{"formula": "ZnNi2Sc3", "sg": "P4/mmm, #123", "xc": "hybrid DFT (HSE06)", "volume [Å³/atom]": 17}
{"formula": "ZnInF3", "sg": "Pm-3m, #221", "xc": "DFT (LDA)", "conduction-band effective mass [m0]": 0.44}
{"formula": "NbGaO4", "sg": "P2/c, #13", "xc": "DFT (r2SCAN)", "formation energy per atom [eV atom⁻¹]": -2.6}
{"formula": "Zr2CN", "sg": "Pmmn, #59", "case": "constrained to the Nb2CN lattice", "xc": "r2SCAN+SOC", "density of electronic states g(E) within roughly 0.2 eV on either side of the Fermi level [states/eV per atom]": 0.180}
{"formula": "ordered ZnSe0.5Te0.5", "sg": "P-4m2, #115", "case": "uniaxial [001] strain of +1%", "xc": "Stillinger-Weber (force field)", "volume [Å³/atom]": 26}
{"formula": "ordered Sc0.25Al0.75N", "sg": "Pm, #6", "xc": "GLLB-SC", "calculated VBM–CBM gap [eV]": 5.9}
{"formula": "Ti6Si2C", "sg": "P4/mmm, #123", "xc": "DFT (r2SCAN)", "density of electronic states g(E) within roughly 0.2 eV on either side of the Fermi level [states/eV per atom]": 0.949}
{"formula": "BaSiP2O8", "sg": "C2/m, #12", "xc": "r2SCAN+D4", "lowest ω_opt(Γ) (< 0 if imaginary) [cm^-1]": 90.40, "orientationally averaged electronic relative permittivity ε_r,∞": 2.738, "mean long-wavelength refractive index": 1.655}
{"formula": "ordered Cd0.75Zn0.25Se0.25Te0.75", "sg": "R3m, #160", "case": "(10-10) biaxial strain, ε = -1.5%", "xc": "DFT (r2SCAN)", "remark": "without LO-TO splitting", "highest-frequency Γ mode without LO–TO splitting [cm^-1]": 217}
{"formula": "Zr2Lu3YP6", "sg": "Amm2, #38", "case": "(010) biaxial strain, ε = +1.5%", "xc": "PET-OMAD-S (machine-learned potential)", "remark": "without LO-TO splitting", "highest-frequency Γ mode without LO–TO splitting [cm^-1]": 344}
{"formula": "Ga4In2PAs5", "sg": "Pmm2, #25", "case": "uniaxial ε_[001] = -3.6%, ε_⊥ = 0", "xc": "DFT (r2SCAN)", "calculated VBM–CBM gap [eV]": 0.9}
{"formula": "Cu4CaP2", "sg": "R-3m, #166", "xc": "DFT (r2SCAN)", "lowest ω_opt(Γ) (< 0 if imaginary) [cm^-1]": 78.96}
{"formula": "HfSrO3", "sg": "R-3c, #167", "xc": "DFT-PBEsol", "calculated E_g (direct) [eV]": 4.130, "measured": "HfSrO3 (Pnma): band gap 6.1 eV (film, spectroscopic ellipsometry)"}
{"formula": "MgHgO2", "sg": "R-3m", "case": "at 4 GPa", "xc": "DFT-PBEsol", "remark": "without LO-TO splitting", "highest-frequency Γ mode without LO–TO splitting [cm^-1]": 688}
{"formula": "Cd5HgS6", "sg": "P31m", "xc": "DFT-PBEsol", "remark": "doubtful", "300 K lattice thermal conductivity (LTC) transverse to the c axis [W/m-K]": 3.780, "isotropic average of the lattice thermal conductivity tensor at 300 K in the absence of isotopic disorder [W/m-K]": 4.049}
{"formula": "CuNbTiHf", "sg": "P4mm, #99", "case": "constrained to the HfTiNbAu lattice", "xc": "PBEsol+SOC", "density of electronic states g(E) within roughly 0.2 eV on either side of the Fermi level [states/eV per atom]": 1.243, "mean Fermi speed [10⁵ m/s]": 3.027}
{"formula": "SnLi2MgSe3Te", "sg": "Cm, #8", "xc": "DFT-PBEsol", "remark": "doubtful", "orientationally averaged electronic relative permittivity ε_r,∞": 6.162, "mean long-wavelength refractive index": 2.482}
{"formula": "SnIn4Te7", "sg": "P-3m1", "xc": "rVV10", "density of electronic states g(E) within roughly 0.4 eV on either side of the Fermi level [states/eV per atom]": 0.406, "arithmetic mean of the Voigt and Reuss shear moduli [GPa]": 11.30, "Young's modulus (Voigt–Reuss–Hill average) [GPa]": 30.67, "C11 [GPa]": 62.78, "C12 [GPa]": 29.17, "C13 [GPa]": 27.28}
{"formula": "ordered CsNa0.5Li0.5ZnSe2", "sg": "C222, #21", "xc": "optB88-vdW", "calculated E_g (direct) [eV]": 1.590}
{"formula": "ordered Sn0.4Ge0.6S0.4Se0.6", "sg": "R3m, #160", "case": "uniaxial [0001] strain of -1.5%", "xc": "DFT-PBEsol", "remark": "doubtful: it relaxed to a cell whose proportions differ from the given one's by over 8%", "volume [Å³/atom]": 22}
{"formula": "Mn3Nb2Ti", "sg": "P4/mmm, #123", "case": "uniaxial [100] strain of -1%", "xc": "r2SCAN-L", "magnetization M [Bohr magnetons per atom]": 0.1}
{"formula": "Ta2CaBa2O8", "sg": "R-3m, #166", "xc": "DFT (LDA)", "remark": "doubtful: it includes the strain energy of another functional's geometry", "mixing enthalpy with respect to R-3m Ba3Ta2O8 and R-3m Ca3Ta2O8 [meV atom⁻¹]": 58.72}
{"formula": "ordered Mg0.5Zn0.5GeO3", "sg": "C2/c, #15", "xc": "DFT-PBEsol", "volume [Å³/atom]": 11}
{"formula": "PbZnTe2", "sg": "P-4m2", "xc": "HISS", "calculated E_g (direct) [eV]": 1.503, "directionally averaged hole effective mass (harmonic mean) [m0]": 0.492}
{"formula": "Na2ScCl5", "sg": "P4/mmm", "xc": "N12-SX", "calculated VBM–CBM gap [eV]": 4.7}
{"formula": "ZrCo2Ge2", "sg": "I4/mmm, #139", "xc": "WC", "density of electronic states g(E) within roughly 0.4 eV on either side of the Fermi level [states/eV per atom]": 0.709}
{"formula": "BaTlSe6I", "sg": "P-6m2", "xc": "OFR2", "volume [Å³/atom]": 34}
{"formula": "LiHfPtGa", "sg": "F-43m", "xc": "DFT-PBEsol", "remark": "without LO-TO splitting", "highest-frequency Γ mode without LO–TO splitting [cm^-1]": 393}
{"formula": "K2N3I", "sg": "P4/mbm, #127", "xc": "SevenNet-l3i5 (machine-learned potential)", "remark": "without LO-TO splitting", "highest-frequency Γ mode without LO–TO splitting [cm^-1]": 2181}
{"formula": "ordered Ge0.5Si0.5O2", "sg": "Cmmm, #65", "case": "under 4 GPa pressure", "xc": "DFT (r2SCAN)", "distance from Ge to its farthest first-shell neighbor [Å]": 1.904, "dilatation ΔV/V [%]": -1.391}
{"formula": "TaCrC", "sg": "P3m1", "xc": "PET-OMat-S (machine-learned potential)", "remark": "without LO-TO splitting", "highest-frequency Γ mode without LO–TO splitting [cm^-1]": 642}
{"formula": "Sr2Cu2GeSi", "sg": "P4mm", "xc": "HISS", "calculated VBM–CBM gap [eV]": 0.0}